## InAl$_2$As$_2$Bi (space group No. 156), on the lattice of InAl2As2Sb
r2SCAN+SOC results
theoretical band gap: 0.0 eV

## HfNbCN (space group R3m)
revTPSS results
DOS within ~0.2 eV of E$_F$: 0.320 states/eV per atom
avg. Fermi velocity v$_F$: 6.887 10⁵ m/s

## WMo3Se2Te6 (space group P3m1)
r2SCAN+rVV10 results
CBM effective mass: 0.78 m_e

## Nb$_4$CN$_3$ (space group No. 8)
SCAN results
DOS within ~0.4 eV of E$_F$: 0.331 states/eV per atom

## WMo$_2$ (space group No. 164)
PET-OMat-S (machine-learned potential) results
enthalpy of formation: 0.0 eV per atom

## CdZn2P2 (space group P-42m), at 10 GPa
PET-OMat-S (machine-learned potential) results
atomic volume: 18 Å³ per atom

## rock-salt AgCl (space group Fm-3m)
GGA-PBEsol results
directionally averaged hole effective mass (harmonic mean): 0.632 m_e

## AgAsBr$_4$ (space group No. 12)
PBE+D3 results
remark: doubtful: it includes the strain energy of another functional's geometry
enthalpy of formation: -0.6 eV per atom

## hafnium nitride (space group No. 194), at 5 GPa
GGA-PBE results
remark: without LO-TO splitting
highest phonon wavenumber at q = 0 (without LO–TO splitting): 664 cm⁻¹

## wurtzite magnesium oxide (space group No. 186), +3% biaxial strain in the (11-20) plane, other dimensions held
MACE-MPA-0 (machine-learned potential) results
remark: without LO-TO splitting
highest phonon wavenumber at q = 0 (without LO–TO splitting): 481 cm⁻¹
experimental value: unstrained MgO (rocksalt, Fm-3m): highest zone-centre phonon = 396.5 cm⁻¹ (single crystal, 295 K, infrared reflectance)

## GaNbC2 (space group P63mc)
GGA-PBEsol results
elastic constant C$_{33}$: 273.4 GPa
elastic constant C$_{44}$: 36.20 GPa
Poisson's ratio (Hill): 0.336
polycrystalline longitudinal sound velocity: 6.372 km/s
isotropic aggregate V$_S$: 3.166 km/s
Debye temperature from elastic wave velocities: 446.1 K

## VTaO$_4$ (space group No. 65), at 15 GPa
PW91 results
total magnetic moment per atom: 0.3 μB/atom

## wurtzite zinc oxide (space group No. 186), +1.5% biaxial strain in the (0001) plane
PET-MAD-S 1.6 (machine-learned potential) results
lowest optical phonon frequency at Γ (imaginary shown as negative): 95.67 cm⁻¹

## Ti$_2$Ta$_2$Ru$_5$Al (space group No. 38), +1% uniaxial strain along [001]
GGA-PBEsol results
remark: doubtful
DOS within ~0.2 eV of E$_F$: 0.350 states/eV per atom

## In$_3$Al$_2$P$_5$ (space group No. 160)
GGA-PBE results
directionally averaged hole effective mass (harmonic mean): 0.228 m_e
VRH shear modulus G: 36.30 GPa
polycrystalline Young's modulus (Hill): 92.37 GPa
elastic constant C$_{11}$: 122.3 GPa
elastic constant C$_{12}$: 43.26 GPa

## HfTiS$_4$ (space group No. 164), +1% biaxial strain in the (0001) plane
optB88-vdW results
ΔE vs. the undeformed cell: 1.935 meV atom⁻¹
average in-plane stress (tensile positive): 1.604 GPa

## bismuth phosphate (space group No. 63)
LAK results
theoretical band gap: 4.4 eV
experimental value: BiPO4 (P21/c): band gap = 3.87 eV (powder, diffuse reflectance)

## TiMoAlC (space group No. 164), +1% biaxial strain in the (0001) plane
PET-OMat-S (machine-learned potential) results
remark: without LO-TO splitting
highest phonon wavenumber at q = 0 (without LO–TO splitting): 642 cm⁻¹

## selenium (space group No. 152), -1% biaxial strain in the (0001) plane
PBE+D3(BJ) results
lattice strain perpendicular to the (0001) planes: 0.578 %

## Sr2HfTiO6 (space group Pmm2)
LAK results
remark: doubtful
directionally averaged hole effective mass (harmonic mean): 1.408 m_e

## yttrium tantalate (space group No. 119)
GGA-PBEsol results
theoretical min. direct gap: 3.011 eV
experimental value: YTaO4 (C2/c): optical gap = 5.0 eV (single crystal, absorption edge from Tauc plots of polarized transmittance)

## CaY2Ta2O9 (space group I4/mmm), at 4 GPa
MACE-MPA-0 (machine-learned potential) results
atomic volume: 13 Å³ per atom

## rocksalt strontium sulfide (space group No. 225), +2% uniaxial strain along [001]
GGA-PBEsol results
directionally averaged hole effective mass (harmonic mean): 0.504 m_e
ΔE vs. the undeformed cell: 3.517 meV atom⁻¹
σ$_{uniaxial}$ (tensile > 0): 2.050 GPa

## In$_2$CuSn$_3$ (space group No. 194)
GGA-PBEsol results
enthalpy of formation: 0.0 eV per atom